Calculated properties

Ba9Te2SeC9 (No. 189)
functional: PBEsol
calculated E_g: 0.7 eV

Nb4B2PtSe (No. 187)
functional: LAK
calculated E_g: 0.0 eV

Hf3PtSe8 (No. 164)
functional: M06-SX
calculated E_g: 1.0 eV

InGa6P5As2 (No. 160)
functional: HSE06
calculated E_g: 1.3 eV

2H-SrNiO3
functional: DD-RSH-CAM
calculated E_g: 4.2 eV

La3BiSe2 (No. 164), P = 1.5 GPa
functional: HSE06
calculated E_g: 0.0 eV

Ga2TeSe (P63mc)
functional: GW (G0W0 from HSE06)
calculated E_g: 1.8 eV
lab value: GaTe0.5Se0.5 (alloy, monoclinic, C2/m): band gap = 1.8 eV (nanostructure, photoluminescence)

VSn3S4Te4 (No. 156)
functional: PBEsol
calculated E_g: 0.0 eV

CrH3 (Pm-3m)
functional: r2SCAN
calculated E_g: 0.0 eV

InSbTe2 (No. 227)
functional: r2SCAN
calculated E_g: 0.0 eV

ordered ZnS0.25Se0.75 (No. 38), uniaxial [010] strain of -1.5%
functional: DD-r2SCANH
calculated E_g: 2.8 eV

VGeO4 (No. 82)
functional: r2SCAN+D3(BJ)-ATM
calculated E_g: 0.6 eV